DFT results

Formula	Symmetry	Case	measured	Method	Remark	Result
CsDyCdSe₃	Cmcm, no. 63	based on the r²SCAN-rVV10 crystal structure	band gap = 2.51 eV (single crystal, (001) face)	r²SCANh	4f levels left out	calculated band-gap energy 3.22 eV
Re2Al	I4/mmm	-	-	r2SCAN	-	atomization energy per atom 6.53 eV/atom
β-Ba₂TiO₄	-	-	volume = 17.65 Å³/atom (diffraction)	MS2	-	cell volume per atom 17.7 Å³ per atom
α-Ti₂O₃	-	-	formation enthalpy = -1521 kJ/mol (298 K, Kubaschewski thermochemical tables)	LAK	-	E_f -3.16 eV/atom
Bi2ZnB2O7	Pba2	-	-	PBE0	-	stiffness matrix element C33 177 GPa; stiffness matrix element C44 57.5 GPa; stiffness matrix element C66 49.8 GPa
rock-salt ScN	Fm3̄m, no. 225	-	a = 4.505 Å (NaCl type)	r²SCAN+rVV10	-	cell length a 4.489 Å
bunsenite (NiO)	-	-	volume = 9.08 Å³/atom (diffraction)	PBEsol, at 300 K with vibrations, on the crystal relaxed again in that	-	cell volume per atom 8.9 Å³ per atom
Eu₂ZnGe₂OS₆	P4̄2₁m, no. 113	-	band gap = 2.35 eV (powder, diffuse reflectance)	HSEsol	-	calculated band-gap energy 1.86 eV